Calculated properties

Task: estimate the r2SCAN meta-GGA result for ordered NbAs₀.₁₂₅P₀.₈₇₅ in Cmm2, no. 35 (remark: without LO-TO splitting).
Answer: highest optical phonon frequency at Γ 392 cm⁻¹

Q: What does HSE12 give for K2NiF4-type Rb2ZnF4 in I4/mmm (remark: without LO-TO splitting)?
A: The highest optical phonon frequency at Γ is 353 cm⁻¹.

Q: What does rVV10 give for MoSeTe in P-3m1, no. 164 (cell parameters taken from ZrSeTe) (remark: without LO-TO splitting)?
A: The highest optical phonon frequency at Γ is 180 cm⁻¹.

Task: estimate the r2SCAN meta-GGA result for SrRu2O6 in P-31m (+0.8% biaxial strain in the (10-10) plane) (remark: without LO-TO splitting).
Answer: highest optical phonon frequency at Γ 665 cm⁻¹
When unstrained SrRu2O6 (layered hexagonal, Ru honeycomb, P-31m) is measured, the highest zone-centre phonon is 632.5 cm⁻¹ (powder, 300 K, polarized Raman).

Task: estimate the N12 result for Ga₃Al₃P₂Sb₄ in P3m1, no. 156 (remark: without LO-TO splitting).
Answer: highest optical phonon frequency at Γ 418 cm⁻¹

Q: What does r2SCAN meta-GGA give for LiBa4B3N6 in Im-3m (remark: without LO-TO splitting)?
A: The highest optical phonon frequency at Γ is 1647 cm⁻¹.

Q: What does DFT (PBEsol) give for SrBaSi in P4₂/mmc, no. 131 (remark: without LO-TO splitting)?
A: The highest optical phonon frequency at Γ is 208 cm⁻¹.

Q: What does Stillinger-Weber (force field) give for Hg3STe2 in P63mc (remark: without LO-TO splitting)?
A: The highest optical phonon frequency at Γ is 320 cm⁻¹.